## orthorhombic iridium monosilicide
MS-B86bl results
remark: doubtful: it includes the strain energy of another functional's geometry
formation energy: -0.63 eV atom⁻¹
experimental value: formation enthalpy -128.8 kJ/mol (powder, high-temperature direct synthesis calorimetry)

## TiPt2Se4Te2 (P-3m1), +2% strain along the [11-20] axis, no transverse cell relaxation
v2-sregTM results
net magnetic moment μ: 0.03 μB/atom

## Pt2Ag3 (R-3m)
PBEsol results
V/N: 15.8 Å³ per atom

## NbPd (P4/mmm)
PBEsol results
N(E) within ~0.4 eV of E_F: 0.751 states/eV per atom